Simulation summary

When tetragonal Pt$_{4}$Pd$_{4}$Mn (I4/mmm) is calculated with r²SCAN, the volume is 15.0 Å³/atom.
We ran r²SCAN on TlSe-type InKS$_{2}$ and found that its volume is 25.6 Å³/atom. Measurements on InKS2 (C2/c) find a volume of 27.91 Å³/atom (diffraction).
When Ti4RhZn (P4/mmm) is calculated with r²SCAN, the volume is 15.7 Å³/atom.
When hexagonal Sn$_{3}$Pd$_{2}$NiLa$_{3}$ (P$\bar{6}$2m) is calculated with r²SCAN, the volume is 23.4 Å³/atom.